C6H26As2Mn3N8S6 (P-1): theory against experiment

Volume
- calculated, r2SCAN+rVV10: 10.57 Å³/atom
- expt.: 11.07 Å³/atom (293 K, diffraction)